First-principles data

Tb2FeSi2 (space group C2/m) / r2SCAN meta-GGA / atomic volume 20 Å³/atom; vs measured: volume = 19.24 Å³/atom (diffraction)
Ac3TlO (space group Pm-3m), (100) surface / r²SCAN+rVV10 / surface energy σ 0.8 J/m²
Mn7 Pt24 Th1 (space group Amm2, #38) / r2SCAN meta-GGA / formation energy from the elements -0.5 eV per atom
Cd1 Cu2 Ge1 S4 (space group I4̄2m, #121) / r2SCAN meta-GGA / G-modulus 30 GPa / Young modulus 79 GPa